C16H14S2 (P-1): theory against experiment

### Volume
| source | value | notes |
|---|---|---|
| r²SCAN+rVV10 | 8.97 Å³/atom | calculated |
| lab | 10.03 Å³/atom | 173 K, diffraction |